[r2SCAN+rVV10] HfZr2O in Pnna, (103) surface: work function = 3.70 eV
[HSEsol] GaNaTe2 in No. 140: volume = 27.8 Å³ per atom
[r2SCAN+D4] BiAl7C32N16H32Br24 in No. 5: density = 2.78 g/cm³, energy above competing phases = 211 meV/atom
[r2SCAN] WMnO4 in No. 13: bulk modulus = 139 GPa [experimental value: bulk modulus = 131 GPa (single crystal, high-pressure single-crystal diffraction of Macavei and Schulz)]
[r2SCAN] Y4ThN5 in C2/m: density = 7.16 g/cm³, energy above competing phases = 7 meV/atom, cohesive energy = 6.55 eV/atom, states at Fermi level = 0.16 per eV per atom
[r2SCAN] Nb2SrKO6 in No. 225, neutral O vacancy, O-rich regime: formation energy = 6.61 eV
[r2SCAN] (11-1)-oriented monoclinic Pt3Si surface: surface energy = 1.59 J/m²
[r2SCAN] RbLuZnSe3 in Cmcm: volume = 28.0 Å³ per atom
[r2SCAN] Ba4PdSn11O16 in Pm: volume = 19.4 Å³ per atom
[r2SCAN] AgHf2N in No. 63: formation energy = -1.03 eV per atom
[r2SCANh] Pb25Ti7O40 in P1, no spin: density = 7.79 g/cm³
[r2SCAN+rVV10] MgH2Se2O8 in P21/c, (011) surface (remark: about 0.6 eV more on a face of like energy): semilocal electron affinity = 4.62 eV, semilocal ionisation energy = 9.01 eV